DFT results

SnBiSbTe₄ [R3m, rhombohedral], nanosheet, 2 layers; DFT-LDA; theoretical band gap: 0.41 eV
Zn₆Te₅Se [P4̄m2, tetragonal]; DFT-LDA; theoretical band gap: 1.19 eV
SnSSe [P3̄m1, trigonal]; PBE+D3(BJ); theoretical band gap: 0.70 eV; vs experiment: SnSSe (alloy, P-3m1): band gap 1.59 eV (nanostructure, diffuse reflectance)
Re3Ir [I4/mmm], (100) surface, 7.7 Å film; GGA-PBE; theoretical band gap: 0.00 eV